Calculated properties

crystal, symmetry, system, functional, remark, result, experiment
AgInLaSr, No. 216, -, MACE-MPA-0 (machine-learned potential), without LO-TO splitting, highest Γ-point phonon frequency 113 1/cm, -
AlAs4B3, No. 160, -, DFT-PBEsol, -, density of states within about 0.2 eV of the Fermi energy 0.085 states/eV per atom, -
alpha-cesium antimony chloride, No. 164, at the lattice parameters of Cs3As2Cl9, DFT-HSE06, -, calculated minimum vertical band gap 2.963 eV, "unstrained Cs3Sb2Cl9 (orthorhombic beta phase, Pnma): optical gap 2.98 eV (UV-vis diffuse reflectance)"
Cu2SiS3, Imm2, -, PET-OMat-S (machine-learned potential), -, cell volume per atom 18 A^3/atom, -